SrO [P6<sub>3</sub>mc], on the lattice of BaO by LDA → calculated minimum direct band gap 2.031 eV [measured: SrO (Fm-3m): smallest direct gap 5.79 eV (at X, at an unstated temperature, by optical measurements, on a single crystal)]
MgGeP<sub>2</sub> [I-42d] by PBEsol → mean atomic volume 21.9 A^3/atom
zinc-blende CdSe [F-43m] by PBEsol on HSE06 bands+SOC → directionally averaged electron mobility at 300 K 753.3 cm2/V·s, electron mobility parallel to the applied stress at 300 K 753.3 cm2/V·s, mean electron mobility transverse to the applied stress at 300 K 753.3 cm2/V·s, one-third of the trace of the hole mobility tensor at 300 K 47.38 cm2/V·s, 300 K mobility of holes in the loading direction 47.38 cm2/V·s, average μ<sub>h</sub> normal to the stress axis at 300 K 47.38 cm2/V·s [measured: electron mobility 500 cm²/(V s) (β, single crystal, 300 K, largest measured, nearly pure), hole mobility 10 cm²/(V s) (zincblende, intrinsic)]
ordered Mg<sub>0.75</sub>Cd<sub>0.25</sub>Se [R-3m] by GW (G0W0 from r2SCAN) → calculated band gap 2.16 eV